Simulation summary

BiNbO₆Sr₂ (I4/m, tetragonal), same cell size and shape as Ba₂BiNbO₆
functional: HSE06@PBE
calculated E_gap: 3.59 eV

Ca2BiTaO6 (I4/m), at 8 GPa
functional: HSE06@PBE
calculated E_gap: 3.45 eV

ScGaN2 (R-3m)
functional: HSEsol
calculated E_gap: 1.89 eV

B₂Te₅ (I4/m, tetragonal)
functional: PBE0
calculated E_gap: 1.75 eV

Sc7InN8 (C2/m), -1% biaxial strain in the (010) plane
functional: r2SCAN+D3(BJ)-ATM
calculated E_gap: 0.77 eV

HfSn3O8 (I-42m)
functional: GW (G₀W₀@PBEsol)
calculated E_gap: 2.95 eV

TiNb3Al2C2 (P3m1), +2.4% biaxial strain in the (0001) plane
functional: PBEsol
calculated E_gap: 0.00 eV

CdS₅Zn₄ (R3m, rhombohedral)
functional: r2SCAN
calculated E_gap: 2.11 eV
measured: CdS5Zn4 (alloy, F-43m): band gap 3.25 eV (film, 190 nm, optical absorption)